In1 Pt4 Tb1 (No. 216); r2SCAN meta-GGA; n(In 5p) per atom summed over filled states: 1.9; E_F-referenced center of mass of the occupied In 5p partial DOS: -4.25 eV
F9 Sr4 (No. 139); r2SCAN meta-GGA; effective mass of electrons in the (001) plane: 21 m_e; electron mass parallel to the c-axis: 3.7 m_e
Si1 W1 Zr1 (No. 62); r2SCAN meta-GGA (remark: metallic, and in good metals electrons carry most of the heat); electronic thermal conductivity from the Wiedemann–Franz law at 300 K: 24 W/(m K); ratio of bulk modulus to shear modulus: 1.74; P-wave velocity V_P: 5.95 km/s; transverse speed of sound: 3.39 km/s; Debye sound velocity v_D: 3.77 km/s; T_Debye: 438 K; κ_ph,min: 1.1 W/(m K)
Bi2 O6 Sr1 Ti1 (No. 146); r2SCAN meta-GGA (remark: elastically unstable); elastic stiffness C15: -14.9 GPa
Ga1 Y2 Zn5 (No. 63); r2SCAN meta-GGA; mean atoms-in-molecules (AIM) charge on Y: 1.66 e; mean atoms-in-molecules (AIM) charge on Zn: -0.46 e; mean atoms-in-molecules (AIM) charge on Ga: -1.04 e
Cu2 Mg1 Y2 (No. 71); r2SCAN meta-GGA; cell volume per atom: 21 Å³ per atom [measured: Cu2 Mg1 Y2 (P4/mbm): volume = 21.76 Å³/atom (diffraction)]
Pd4Pt2Cu3 (C2/m); r2SCAN meta-GGA; ħω_p (intraband, unscreened): 4.87 eV; minimum unscreened ħω_p over polarizations: 3.90 eV; Q_LSP (−ε′/ε″) at 633 nm: 0.56; total solar absorptance of an opaque surface: 31 %; luminous transmittance T_lum for a 10 nm thin film: 23 %; energy width ΔE of the hyperbolic window: 0.00 eV
Au2 Ca1 Ga1 Ge1 (No. 129); r2SCAN meta-GGA; E_form: -0.5 eV atom⁻¹
Ag4 Au7 Pd1 (No. 2); r2SCAN meta-GGA; E_form: -0.1 eV atom⁻¹
TlHgBr2F (P21/m); r²SCAN+rVV10 shifted to the HSE06 gap; refractive index (589 nm, 24° from c): 2.18; refractive index n at 41° from [100] (λ = 589 nm): 2.19; index of refraction along b at a wavelength of 589 nm: 2.24
Y2MnHfO6 (P21/c); r²SCAN+U; ratio of bulk modulus to shear modulus: 2.27; P-wave velocity V_P: 6.01 km/s; transverse speed of sound: 3.17 km/s; Debye sound velocity v_D: 3.54 km/s; T_Debye: 453 K; κ_ph,min: 1.3 W/(m K)
Y2PdTe (R-3m); r²SCAN+rVV10; energy width ΔE of the hyperbolic window: 0.00 eV; average interband ε₂ between 800 and 2500 nm: 23
N5 Pm1 Sm4 (No. 79); r2SCAN meta-GGA; cell volume per atom: 16 Å³ per atom
Sc4Ru2PdCu (R-3m); r2SCAN meta-GGA; absorption cross section per unit volume of a small sphere in water from 400 to 700 nm: 20 μm²/μm³; absorption cross section per unit volume of a small sphere in water from 700 to 1350 nm: 4.8 μm²/μm³
Mn1 Ni1 Te2 (No. 14); HSE06 hybrid DFT; theoretical energy band gap: 0.0 eV
hilgardite-1A (Ca2B5O9Cl·H2O); r2SCAN meta-GGA; effective mass m_n* for electrons 5° away from the a axis: 0.52 m_e; electron effective mass at 15° from the normal to the ab plane: 0.64 m_e; electron effective mass at 11° from the normal to the ac plane: 0.67 m_e